Simulation summary

crystal & space group & system & expt. & method & result \\
\hline
tetragonal BaHfZn$_2$ & No. 123 & +1% uniaxial strain along [110] & - & DFT (PBEsol) & unit-cell edge length a 3.443 angstrom; c-axis lattice parameter 7.675 angstrom; mass per unit volume 8.152 g/cm³; mean nearest-neighbor separation 2.964 angstrom; minimum first-shell distance around Hf 2.809 angstrom; longest Hf–neighbour distance in the first coordination sphere 2.823 angstrom \\
monoclinic FeMoSi$_2$ & No. 4 & - & - & DFT (PBEsol) & unit-cell edge length a 4.653 angstrom; lattice parameter b 4.622 angstrom; c-axis lattice parameter 4.681 angstrom; mass per unit volume 6.861 g/cm³; mean nearest-neighbor separation 2.330 angstrom; ∠(a, c) of the conventional cell 91.16 deg \\
TbCoNiP3 & I4/mmm & - & - & DFT (PBE) & unit-cell edge length a 3.920 angstrom; c-axis lattice parameter 22.47 angstrom \\
RbCl & Pm-3m & +2% biaxial strain in the (111) plane & unstrained RbCl (cubic, Fm-3m): density = 2.76 g/cm³ (298 K) & DFT (PBE) & unit-cell edge length a 4.029 angstrom; mass per unit volume 3.073 g/cm³; mean nearest-neighbor separation 3.399 angstrom; minimum first-shell distance around Cl 3.399 angstrom; longest Cl–neighbour distance in the first coordination sphere 3.519 angstrom; ε$_{zz}$ (z normal to the (111) plane) -1.873 % \\
K3Cu3As2 & R-3m & +3% biaxial strain in the (0001) plane & - & DFT (r2SCAN) & unit-cell edge length a 5.916 angstrom; c-axis lattice parameter 20.09 angstrom; mass per unit volume 3.746 g/cm³; mean nearest-neighbor separation 2.759 angstrom; minimum first-shell distance around K 3.320 angstrom; longest K–neighbour distance in the first coordination sphere 3.840 angstrom \\
monoclinic Mn$_3$Fe$_3$Ga$_2$ & No. 12 & - & - & DFT (PBEsol) & unit-cell edge length a 7.862 angstrom; lattice parameter b 3.629 angstrom; c-axis lattice parameter 7.381 angstrom; mass per unit volume 8.445 g/cm³; mean nearest-neighbor separation 2.501 angstrom; ∠(a, c) of the conventional cell 118.2 deg \\
orthorhombic ordered In$_{0.875}$Ga$_{0.125}$P$_{0.5}$As$_{0.5}$ & No. 25 & - & - & DFT (PBE) & unit-cell edge length a 8.499 angstrom; lattice parameter b 8.516 angstrom; c-axis lattice parameter 6.020 angstrom; mass per unit volume 4.944 g/cm³; mean nearest-neighbor separation 2.559 angstrom \\
ZnS & P63mc & +1.6% biaxial strain in the (11-20) plane & unstrained ZnS (16-layer polytype, P63mc): a = 3.82, c = 50.08 Å (diffraction); unstrained ZnS (phase not stated): density = 4.08 g/cm³ (CVD) & DFT (PBEsol) & unit-cell edge length a 3.822 angstrom; c-axis lattice parameter 50.30 angstrom; mass per unit volume 4.126 g/cm³; mean nearest-neighbor separation 2.330 angstrom; minimum first-shell distance around Zn 2.330 angstrom; longest Zn–neighbour distance in the first coordination sphere 2.346 angstrom \\
C49 TiSi$_2$ & No. 63 & +0.5% biaxial strain in the (010) plane & TiSi2 (Cmcm): a = 3.55, b = 13.49, c = 3.55 Å (film, X-ray diffraction, on the paper's own axes); unstrained TiSi2 (C49, Cmcm): density = 3.85 g/cm³ (X-ray) & DFT (PBE) & unit-cell edge length a 3.564 angstrom; lattice parameter b 13.51 angstrom; c-axis lattice parameter 3.596 angstrom; mass per unit volume 3.990 g/cm³; mean nearest-neighbor separation 2.513 angstrom; minimum first-shell distance around Si 2.407 angstrom \\
monoclinic GeSi$_2$N$_4$ & No. 6 & +1.5% uniaxial strain along [010] & - & DFT (PBEsol) & unit-cell edge length a 7.715 angstrom; lattice parameter b 3.011 angstrom; c-axis lattice parameter 7.747 angstrom; mass per unit volume 3.926 g/cm³; mean nearest-neighbor separation 1.752 angstrom; minimum first-shell distance around Si 1.724 angstrom \\
trigonal ordered Hf$_{0.5}$Ti$_{0.5}$Se$_2$ & No. 164 & - & - & PBE+D3(BJ) & unit-cell edge length a 3.608 angstrom; c-axis lattice parameter 11.89 angstrom; mass per unit volume 6.714 g/cm³; mean nearest-neighbor separation 2.607 angstrom \\
orthorhombic Mo$_4$IrPt$_2$Ag & No. 25 & - & - & DFT (r2SCAN) & unit-cell edge length a 2.743 angstrom; lattice parameter b 4.490 angstrom; c-axis lattice parameter 9.923 angstrom; mass per unit volume 14.60 g/cm³; mean nearest-neighbor separation 2.740 angstrom; minimum first-shell distance around Ir 2.743 angstrom \\
Cu4V2O7 & C2221 & - & - & PBE+U & unit-cell edge length a 4.896 angstrom; lattice parameter b 9.875 angstrom; c-axis lattice parameter 15.25 angstrom \\
TaMo$_2$S$_5$Se & - & sheet & - & DFT (PBE) & unit-cell edge length a 3.276 angstrom; lattice parameter b 17.00 angstrom; mean nearest-neighbor separation 2.437 angstrom; z$_{max}$ − z$_{min}$ of the atomic positions 3.296 angstrom \\
alpha-quartz SiO$_2$ & No. 152 & -0.5% biaxial strain in the (0001) plane & unstrained SiO2 (α quartz, P3121): a = 4.9, c = 5.39 Å (298 K); unstrained SiO2 (β-quartz (low-temperature, trigonal), P3121): density = 2.65 g/cm³ (298 K) & DFT (PBE) & unit-cell edge length a 4.998 angstrom; c-axis lattice parameter 5.524 angstrom; mass per unit volume 2.505 g/cm³; mean nearest-neighbor separation 1.636 angstrom; minimum first-shell distance around O 1.636 angstrom; longest O–neighbour distance in the first coordination sphere 1.639 angstrom \\
cubic MnSe & No. 216 & no spin & MnSe (Fm-3m): density = 5.59 g/cm³; MnSe (β, zinc blende, F-43m): a = 5.88 Å & DFT (LDA) & unit-cell edge length a 5.174 angstrom; mass per unit volume 6.421 g/cm³; mean nearest-neighbor separation 2.241 angstrom \\